With PBEsol, we obtain for BiSb₃Se₂Te₄ [Imm2, orthorhombic] (at 1 GPa) a V/N of 29 Å^3/atom.
Calculations on Ga₅CuSe₈ [P-42m, tetragonal] (-3.6% uniaxial strain along [110]) with PBEsol yield an a-axis lattice constant of 5.344 angstrom, a c of 11.26 angstrom, a crystal density of 5.394 g/cc, an average nearest-neighbor distance ⟨dNN⟩ of 2.407 angstrom, a shortest Se nearest-neighbour distance of 2.383 angstrom and a maximum first-shell Se–neighbour separation r_max of 2.484 angstrom.
With PBEsol, we obtain for SnHfO₄ [Cmmm, orthorhombic] (+3% biaxial strain in the (001) plane, other dimensions held) a calculated smallest direct gap of 1.695 eV.
Calculations on Sc₃Ge₂Cl [P-3m1, trigonal] with AM05 yield a formation energy from the elements of -0.9 eV atom⁻¹.
Calculations on Sn₅SiGe₆ [P3m1, trigonal] (-1% biaxial strain in the (11-20) plane) with LDA yield a V/N of 26 Å^3/atom.
With LDA, we obtain for Al₃TiN₄ [P-43m, cubic] a bulk modulus of 201 GPa.
With EAM (force field), we obtain for CoNiAl2 [P4/mmm] a minimum optical phonon frequency ω_min at the Γ point (imaginary modes negative) of 171.1 1/cm.
Calculations on ZnNiMg [Imma, orthorhombic] (-1.5% uniaxial strain along [100]) with PBEsol yield a maximum first-shell Zn–neighbour separation r_max of 2.444 angstrom and a mean ε_trans of 0.391 %.
With HSE06@PBE, we obtain for a two-dimensional (2D) nanosheet of In₆TeS₂Se₃ (+2.4% biaxial strain in its plane) (remark: doubtful) an ionization energy of 6.2 eV.
With GFN1-xTB (tight binding), we obtain for Al4SbAs2P [P-42m] a V/N of 22 Å^3/atom.
With PBEsol, we obtain for Sr2Pd2In [C2/c] (+0.8% uniaxial strain along [001]) a V/N of 25 Å^3/atom. When unstrained Sr2Pd2In (C2/c) is measured, the volume is 25.54 Å³/atom (diffraction).
With PBEsol, we obtain for ScAlN2 [P3m1] (on the lattice of GaAlN2) (remark: without LO-TO splitting) a highest-frequency Γ mode without LO–TO splitting of 777 1/cm.
Calculations on Zr₂SSeTe₂ [P3m1, trigonal] (+2% uniaxial strain along [1-100], other dimensions held) with PBE+D3(BJ) (remark: doubtful) yield a density of states within about 0.2 eV of the Fermi energy of 0.183 states/eV per atom.
With GFN1-xTB (tight binding), we obtain for CSi7 [Pm] a V/N of 19 Å^3/atom.
With PBEsol, we obtain for TiSiO₄ [F-43m, cubic] (on the lattice of GeSiO4) a mean Ti-site bond distance (CN = 4) of 1.744 angstrom.
With PET-OMat-S (machine-learned potential), we obtain for GaB₂As₃ [Imm2, orthorhombic] (+1% biaxial strain in the (001) plane, other dimensions held) (remark: without LO-TO splitting) a highest-frequency Γ mode without LO–TO splitting of 607 1/cm.
Calculations on YSi₂NbO₈ [I-4m2, tetragonal] with HSE06 yield a calculated smallest direct gap of 4.250 eV.
With TPSS, we obtain for Ir₄InLiO₈ [F-43m, cubic] a density of states within about 0.4 eV of the Fermi energy of 0.264 states/eV per atom.
Calculations on GaInCu₂S₄ [I-4, tetragonal] with PBEsol yield a formation energy from the elements of -0.6 eV atom⁻¹.
Calculations on BaAlSn [P-6m2] (on the lattice of BaAlGe) with PET-MAD-S 1.6 (machine-learned potential) (remark: without LO-TO splitting) yield a highest-frequency Γ mode without LO–TO splitting of 399 1/cm.
Calculations on NiCo₃Si₈ [Pm-3m, cubic] (+1% uniaxial strain along [110]) with LDA yield a density of states within about 0.4 eV of the Fermi energy of 0.298 states/eV per atom.
With PW91, we obtain for Sn₄Li₉ [P6₃/mmc, hexagonal] a density of states within about 0.4 eV of the Fermi energy of 0.234 states/eV per atom.
Calculations on a two-dimensional (2D) nanosheet of SnVTiS₆ (-1% biaxial strain in its plane) with r2SCAN yield a density of states within about 0.2 eV of the Fermi energy of 0.426 states/eV per atom.
Calculations on HfTiSr₂O₆ [I4/m, tetragonal] with SevenNet-l3i5 (machine-learned potential) yield a V/N of 13 Å^3/atom.